(110) fluorite-type cobalt disilicide surface [Fm-3m], film thickness 7.5 Å / r2SCAN meta-GGA / workfunction: 5.04 eV; vs experiment: CoSi2 (Fm-3m): work function 4.4 eV (approximate mid-value of reported values)
Tl2VCS [P-6m2] / r2SCAN+rVV10 / D(E) averaged from about 0.2 eV below to about 0.2 eV above E_F: 0.242 states/eV per atom / spin polarization near the Fermi level: 55.67 %
Hg₂SeTe [R3m], substitutional In impurity at the Hg site (InHg) (next to 3 Se and 1 Te), 1 of 14 replaced / LAK (remark: doubtful: it includes the strain energy of another functional's geometry) / ΔE_sub: -1.13 eV
t-hafnia / PET-OMAD-S+D3(BJ) (machine-learned potential) / volume per atom: 10.7 Å^3/atom; vs experiment: HfO2 (P21/c): volume 11.53 Å³/atom (diffraction)
Mg3SeTe2 [Imm2], Li substituting for Mg (next to 1 Se and 3 Te), 1 in 15 / DFT (PBE) (remark: doubtful: it includes the strain energy of another functional's geometry) / ΔE_sub: 0.98 eV
Sn₂Ge₂SSe₃ [Pm] / rev-vdW-DF2 / mean interlayer d-spacing: 11.26 Å
CsCaCl3 [Cmmm], Lu substituting for Ca, under -1.5% of biaxial strain in the (110) plane (on the ordered crystal's own axes), 1 in 6 / DFT (PBE) (remark: doubtful: the moment doesn't fit the electron count, so bands are partly filled on this k-mesh) / cell spin magnetic moment: 0.664 μ_B / highest spin moment of any atom: 0.158 μ_B
TaNbC2 [P-6m2] / DFT (PBE) / D(E) averaged from about 0.2 eV below to about 0.2 eV above E_F: 0.433 states/eV per atom / average band velocity magnitude at E_F: 6.170 10⁵ m/s
Ge₂Sn₃Si₃ [R3m] / DFT (PBEsol) / formation energy per atom: 0.12 eV/atom
ZnCd₃Te₂Se₂ [Cmm2] / DFT (PBEsol) / formation energy per atom: -0.47 eV/atom
Ga₃AlAs₂N₂ [Fmm2] / DFT (PBE) / formation energy per atom: -0.30 eV/atom
Ni6GaSn [P-6m2], neutral Ni vacancy (site 2 of 2), 24-atom cell / DFT (PBE) / D(E) averaged from about 0.4 eV below to about 0.4 eV above E_F: 0.884 states/eV per atom
Ti₃CN₂ [P-3m1], neutral N monovacancy (VN), 24-site supercell / DFT (PBE) / D(E) averaged from about 0.4 eV below to about 0.4 eV above E_F: 0.376 states/eV per atom
Li4CdP2 [R-3m] / BLYP / lowest zone-centre optic mode frequency (negative when imaginary): 58.16 1/cm
(010) SnHfO₄ surface [P2₁/c], film thickness 7.2 Å / DFT (PBEsol) / CBM depth below vacuum: 5.42 eV
(001) CoWB surface [Pnma], film thickness 13.1 Å / DFT (PBE) / workfunction: 4.15 eV